With r²SCAN, we obtain for Pb at the Ta position (Pb_Ta) in TaPd in P4/nmm, No. 129 (sublattice concentration 1/16) a lattice constant a of 3.293 Å, a lattice constant c of 6.092 Å, a mean distance from the doped site to its 14 nearest neighbours of 3.026 Å and a change in volume per atom of 0.779 %.
Calculations on BaZnSe2 in P42/m with HSE06 yield a lattice constant a of 7.303 Å and a lattice constant c of 5.368 Å.
Calculations on N substituting for O in Lu5Sn3O in Fmmm (1 in 4) with r²SCAN yield a lattice constant a of 11.28 Å, a lattice constant b of 11.29 Å, a lattice constant c of 13.53 Å, a mean distance from the doped site to its 4 nearest neighbours of 2.142 Å and a change in volume per atom of 0.369 %.
Calculations on ZrNb2N3 in P-6m2, No. 187 with r²SCAN yield a lattice constant a of 3.029 Å and a lattice constant c of 16.72 Å.
With HSE06, we obtain for S substituting for O in BaB2GeO6 in R-3 (1 in 24) a lattice constant a of 4.902 Å, a lattice constant c of 17.62 Å, a mean distance from the doped site to its nearest neighbour of 1.820 Å and a change in volume per atom of 3.347 %.
With r²SCAN, we obtain for Mg2HgZnS4 in I-42m a lattice constant a of 5.691 Å and a lattice constant c of 11.15 Å.
With PBEsol, we obtain for Pd2Au3Sn2 in C2/m, No. 12 a lattice constant a of 9.226 Å, a lattice constant b of 3.499 Å, a lattice constant c of 7.725 Å, a density of 13.88 g/cm³, a mean distance to the nearest neighbour of 2.752 Å and a β of the conventional cell of 92.46 °.
Calculations on Pb at the Mg position (Pb_Mg) in chalcopyrite magnesium silicon arsenide in I-42d, No. 122 (sublattice concentration 1/10) with HSE06 yield a lattice constant a of 5.992 Å, a lattice constant c of 10.60 Å, a mean distance from the doped site to its 4 nearest neighbours of 2.890 Å and a change in volume per atom of 1.607 %.
With r²SCAN, we obtain for Cd at the Y position (Cd_Y) in scheelite-type yttrium orthovanadate (sublattice concentration 1/4) a lattice constant a of 5.029 Å, a lattice constant c of 11.24 Å, a mean distance from the doped site to its 8 nearest neighbours of 2.406 Å and a change in volume per atom of 0.324 %.
Calculations on copper metavanadate in P-1, No. 2 with PBEsol yield a lattice constant a of 3.589 Å, a lattice constant b of 4.956 Å, a lattice constant c of 6.727 Å, a density of 3.829 g/cm³, a mean distance to the nearest neighbour of 1.735 Å and a mean distance from V to its 5 nearest neighbours of 1.816 Å. Experiment gives it a = 9.168, b = 3.543, c = 6.478 Å (triclinic, crystal structure determination, on the paper's own axes).
With r²SCAN, we obtain for Ga3Al2B3P8 in P222 a lattice constant a of 5.068 Å, a lattice constant b of 5.095 Å and a lattice constant c of 10.44 Å.
Calculations on Te at the I position (Te_I) (2-fold site) in Cd3SbClI2 in Pm, No. 6 (sublattice concentration 1/8) with r²SCAN yield a lattice constant a of 7.644 Å, a lattice constant b of 4.482 Å, a lattice constant c of 7.793 Å, a mean distance from the doped site to its 2 nearest neighbours of 2.673 Å and a change in volume per atom of -1.321 %.
Calculations on Ga6Al2Se5S3 in P3m1, No. 156 with r2SCAN+D3(BJ) yield a lattice constant a of 3.685 Å and a lattice constant c of 31.89 Å.
Calculations on Sn substituting for Ge in Ca3PdGa3Ge2 in P31m (1 in 6) with r²SCAN yield a lattice constant a of 6.988 Å, a lattice constant c of 4.395 Å, a mean distance from the doped site to its 9 nearest neighbours of 3.005 Å and a change in volume per atom of 1.978 %.
Calculations on N at the O position (N_O) (site 1 of 8) in MgAl10O16 in R3m, No. 160 (sublattice concentration 1/16) with r²SCAN yield a lattice constant a of 5.688 Å, a lattice constant c of 27.00 Å, a mean distance from the doped site to its 4 nearest neighbours of 1.983 Å and a change in volume per atom of 0.908 %.
With r2SCAN+D3(BJ), we obtain for WVS3Se in P3m1, No. 156 a lattice constant a of 3.202 Å and a lattice constant c of 24.75 Å.
With PBEsol, we obtain for AuAgIn in I4mm, No. 107 a lattice constant a of 3.169 Å and a lattice constant c of 11.05 Å.
With r²SCAN, we obtain for Pb at the Al position (Pb_Al) in ZrNiCuAl in F-43m, No. 216 (sublattice concentration 1/8) a lattice constant a of 6.175 Å, a mean distance from the doped site to its 8 nearest neighbours of 2.790 Å and a change in volume per atom of 1.776 %.
With r²SCAN, we obtain for Ga2Al3BAs6 in Cm, No. 8 a lattice constant a of 20.31 Å, a lattice constant b of 3.905 Å and a lattice constant c of 6.800 Å.
With r²SCAN, we obtain for wurtzite zinc selenide in P63mc, No. 186 a lattice constant a of 3.999 Å and a lattice constant c of 6.571 Å. As measured, it has a = 4.01, c = 6.54 Å (wurtzite).
Calculations on Mg substituting for Sn in cubic BaSnO3 in Pm-3m (1 in 8) with r²SCAN yield a lattice constant a of 4.137 Å, a mean distance from the doped site to its 6 nearest neighbours of 2.111 Å and a change in volume per atom of 0.431 %.
With r²SCAN, we obtain for niobium(III) oxide in C2/c, No. 15 a lattice constant a of 9.343 Å, a lattice constant b of 5.236 Å, a lattice constant c of 5.179 Å and a β of the conventional cell of 116.9 °.
Calculations on Ge at the In position (Ge_In) (site 4 of 8) in In4P3As in P3m1, No. 156 (sublattice concentration 1/24) with r²SCAN yield a lattice constant a of 4.198 Å, a lattice constant c of 27.58 Å, a mean distance from the doped site to its 4 nearest neighbours of 2.484 Å and a change in volume per atom of -0.397 %.
Calculations on W at the Zr position (W_Zr) in Hf3ZrRh2 in P4mm, No. 99 (sublattice concentration 1/4) with r²SCAN yield a lattice constant a of 3.247 Å, a lattice constant c of 10.50 Å, a mean distance from the doped site to its 14 nearest neighbours of 3.064 Å and a change in volume per atom of -1.575 %.
Calculations on Mn at the Cu position (Mn_Cu) in delafossite copper gallium oxide in R-3m, No. 166 (Mn doping level: 7.69%) with r²SCAN yield a lattice constant a of 2.967 Å, a lattice constant c of 17.22 Å, a mean distance from the doped site to its 2 nearest neighbours of 1.905 Å and a change in volume per atom of 0.501 %.
With r²SCAN, we obtain for MgSc2In in Fm-3m a lattice constant a of 7.096 Å.
With r²SCAN, we obtain for LaSc3Al8 in Cm, No. 8 a lattice constant a of 9.422 Å, a lattice constant b of 5.442 Å and a lattice constant c of 9.514 Å.
Calculations on Pb at the Al position (Pb_Al) (site 1 of 7) in Al7P5Sb2 in Cm, No. 8 (sublattice concentration 1/21) with r²SCAN yield a lattice constant a of 6.994 Å, a lattice constant b of 4.039 Å, a lattice constant c of 23.20 Å, a mean distance from the doped site to its 4 nearest neighbours of 2.723 Å and a change in volume per atom of 2.021 %.
With PBEsol, we obtain for Mn substituting for Co (next to 4 Co and 4 Ir) in IrCo2Ga in F-43m (25% Mn) a lattice constant a of 5.833 Å, a mean distance from the doped site to its 8 nearest neighbours of 2.538 Å and a change in volume per atom of 1.356 %.
Calculations on P at the Se position (P_Se) (site 4 of 4) in InGa2TeSe2 in P1, No. 1 (sublattice concentration 1/12) with r2SCAN+D3(BJ) yield a lattice constant a of 3.940 Å, a lattice constant b of 8.513 Å, a lattice constant c of 10.47 Å, a mean distance from the doped site to its 3 nearest neighbours of 2.420 Å and a change in volume per atom of -1.908 %.
Calculations on Bi at the Te position (Bi_Te) in Ag2ZnSnS3Te in P1, No. 1 (sublattice concentration 1/5) with r²SCAN yield a lattice constant a of 5.649 Å, a lattice constant b of 5.654 Å, a lattice constant c of 7.346 Å, a mean distance from the doped site to its 4 nearest neighbours of 2.835 Å and a change in volume per atom of 0.004 %.
Calculations on Cu at the Ru position (Cu_Ru) in RuZnSn4 in I4/mcm, No. 140 (sublattice concentration 1/4) with r²SCAN yield a lattice constant a of 6.773 Å, a lattice constant c of 11.17 Å, a mean distance from the doped site to its 10 nearest neighbours of 2.868 Å and a change in volume per atom of 1.968 %.